DFT results

Ca4VNbO8 in Cmmm / PBE+U / cell length a: 5.610 Å / cell parameter along the b axis: 11.98 Å / unit-cell parameter c: 5.563 Å
trigonal Pb2SnSe3 in P-3m1 / DFT (r2SCAN) / enthalpy of formation: -0.59 eV/atom
TlIn2P3 in P3m1 / DFT (PBEsol) / average volume per atom: 26.0 Å³ per atom
anatase-type zirconium(IV) oxide in I4_1/amd, +1% uniaxial deformation along [001], cell otherwise fixed / HSE06@PBE / calculated direct band gap: 6.135 eV; vs experimental value: unstrained ZrO2 (monoclinic, P21/c): smallest direct gap = 5.3 eV (electron energy loss spectroscopy)
monoclinic ordered WSe1.5S0.5 in Cm, +3% (100) biaxial strain, out-of-plane dimension fixed / r2SCAN+rVV10 / calculated band gap: 0.74 eV
trigonal BiGa4AlN6 in P3m1 / PW91 (remark: doubtful) / DOS near EF (about ±0.4 eV): 0.198 states/eV per atom
tetragonal diruthenium trisilicide, uniaxial strain ε = -4.5% along [001] / HSE06@PBE / calculated band gap: 0.61 eV; vs experimental value: unstrained Ru2Si3 (high-temperature, P-4c2): band gap = 0.44 eV (thermal gap)
monoclinic Ni3Sn2Sb2 in Cm / DFT (PBEsol) / cell length a: 12.12 Å / cell parameter along the b axis: 4.031 Å / unit-cell parameter c: 5.244 Å / density: 8.772 g/cm3 / mean NN distance: 2.569 Å / cell angle beta (conventional cell): 103.9 °
orthorhombic ordered PdGa0.5Al1.5 in Fmm2 / DFT (PBE) (remark: doubtful: it includes the strain energy of another functional's geometry) / enthalpy of formation: -0.47 eV/atom
hexagonal MoZrN2 in P6_3/mmc / DFT (PBE) / DOS near EF (about ±0.2 eV): 0.273 states/eV per atom
gallium(III) antimonide / DFT (PBE) / cell length a: 6.215 Å / density: 5.298 g/cm3 / mean NN distance: 2.691 Å; vs experimental value: a = 6.095 Å (298 K), density = 5.65 g/cm³ (sphalerite, X-ray density)
rhombohedral ordered Zn0.5Cd0.5Te in R3m, +2.25% (0001) biaxial strain / hybrid DFT (HSE06) (remark: doubtful: the step to a band edge, which was taken from another method's bands, may not hold here) / calculated band gap: 1.37 eV